Computed values

crystal	symmetry	case	measured	method	remark	result
ZrHfMg2O6	P4/mmm	-	-	DFT-r2SCAN	doubtful: it includes the strain energy of another functional's geometry	formation energy from the elements -2.83 eV per atom
B12PbSn	P4/mmm	at 6 GPa	-	DFT-PBE	-	volume change -3.635 %
CdMnTe2	Cm	-0.75% uniaxial strain along [010]	unstrained CdMnTe2 (alloy, F-43m): band gap = 2.2 eV (293 K, optical absorption edge)	DFT-PBEsol	-	computed energy band gap 0.91 eV
ordered Cd0.5Zn0.5Te	P3m1	-	-	DFT-r2SCAN	-	average electron effective mass 0.11 m0
In4P2AsSb	Cm	-	-	DFT (LDA)	-	atomic volume 27.8 Å³ per atom
ordered ZnS0.5Se0.5	P3m1	+1.5% [11-20] uniaxial strain	-	DFT-r2SCAN	-	average transverse strain -0.437 %
copper cobalt tin selenide (Cu2CoSnSe4)	Fmm2	+3% [001] uniaxial strain, lateral dimensions fixed	-	MACE-MPA-0 (machine-learned potential)	-	total energy per atom referenced to zero strain 4.374 meV/atom; σ (uniaxial, tension positive) 2.013 GPa
GaB3N3As	Cm	-	-	DFT (LDA)	doubtful: the gap is so narrow that the bands may be inverted	average electron effective mass 0.70 m0
iron (Fe)	Fm-3m	-	Fe (bcc, Im-3m): saturation moment per atom = 2.2 μB	AM05	doubtful	net magnetization 0.35 μB/atom
thallium tetrafluoroaluminate (TlAlF4)	I4/mcm	-	volume = 14.11 Å³/atom (diffraction)	DFT-PBEsol	-	atomic volume 13.7 Å³ per atom
Li3RuC4	Immm	on the lattice of Sc3RuC4	-	vdW-DF	-	DOS within ~0.2 eV of EF 0.303 states/eV per atom
FeCo	C2/m	+1.5% [010] uniaxial strain	-	DFT-PBE	-	first-shell Co bond distance (max.) 2.473 Å; average transverse strain -0.414 %
SnGeSe2	P4mm	-	-	r²SCAN+rVV10	-	formation energy from the elements -0.14 eV per atom
ordered Sc0.5In0.5N	R-3m	-	-	DFT-r2SCAN	-	hole effective mass (harmonic mean over directions) 0.423 m0
Co2Sr2O5	P4/mmm	FM	SrCoO2.5 (Ima2): ordered moment = 3.12 μB (for Co, give or take 0.13, the larger of two, on the octahedral site, at 10 K, by neutron diffraction, on a powder)	DFT-PBEsol	-	DOS within ~0.2 eV of EF 0.627 states/eV per atom; spin polarization P close to the Fermi level -87.50 %; largest local spin magnetic moment μ_spin 2.172 Bohr magnetons
CdSiN2	P3m1	-	-	DFT-PBEsol	-	computed energy band gap 0.00 eV
low cristobalite (silica)	-	+1.5% isotropic strain within the (001) plane	unstrained SiO2 (cristobalite, P41212): static permittivity = 3.81 (ceramic, microwave frequency)	DFT-PBEsol	-	static k value 4.0
NbV2N3	P-6m2	-	-	DFT-PBEsol	-	computed energy band gap 0.00 eV
FeZn13	C2/m	+1.6% biaxial strain in the (001) plane, other dimensions held	-	DFT-PBE	-	computed energy band gap 0.00 eV
SnPtSe4	-	sheet, on the lattice of SnPtS4	-	DFT-PBE	-	average electron effective mass 0.41 m0
HgP2	P43212	-	-	PET-OMat-S (machine-learned potential)	without LO-TO splitting	highest optical phonon frequency at Γ 450 cm^-1
CrRb4S4	P-43m	-	-	optB88-vdW	-	average electron effective mass 1.45 m0
Ni3PtGeSi3	Pm	at 9 GPa	-	DFT-PBEsol	-	DOS within ~0.2 eV of EF 0.282 states/eV per atom
nickel monoaluminide (NiAl)	R-3m	initial space group C2/m	NiAl (Pm-3m): Poisson's ratio = 0.313 (polycrystal, 295 K)	DFT-PBE	-	second-order elastic constant C13 85.28 GPa; second-order elastic constant C33 323.8 GPa; second-order elastic constant C44 62.98 GPa; E − E(CuPt-type) 1.01 meV/atom; Poisson's ratio (Voigt–Reuss–Hill average) 0.314; speed of sound (longitudinal, polycrystalline) 6.288 km/s
NbTa2HfN4	P-6m2	+2.4% isotropic strain within the (0001) plane	-	DFT-PBEsol	-	a-axis lattice constant 3.053 Å; c-axis lattice parameter 10.91 Å; density 12.99 g/cc; mean nearest-neighbour distance 2.217 Å; minimum first-shell distance around N 2.199 Å; first-shell N bond distance (max.) 2.258 Å
CuAsS2	P-4m2	-	-	PET-OMat-S (machine-learned potential)	-	formation energy from the elements -0.03 eV per atom
AgLiCl2	P4/mmm	-	-	DFT-PBEsol	-	density 4.050 g/cc; mean nearest-neighbour distance 2.670 Å; a-axis lattice constant 3.775 Å; c-axis lattice parameter 5.342 Å; average distance from the Li site to its 6 nearest neighbors 2.670 Å
ScB3N4	Imm2	at 3 GPa	-	rVV10	-	computed Eg (direct) 1.887 eV
SnMo2WSe8	P-6m2	-	-	PBE+D3(BJ)	-	computed energy band gap 0.00 eV
h-boron nitride	P63/mmc	initial space group P63/mmc	-	GFN1-xTB (tight binding)	-	total energy with respect to the Fmm2 structure -0.460 meV/atom
ilmenite-type silver bismuthate	-	+1.2% [0001] uniaxial strain	unstrained AgBiO3 (R-3): volume = 14.81 Å³/atom (diffraction)	DFT-PBEsol	-	atomic volume 14.5 Å³ per atom
HgNiF3	Pm-3m	-	-	DFT-PBEsol	-	net magnetization 0.41 μB/atom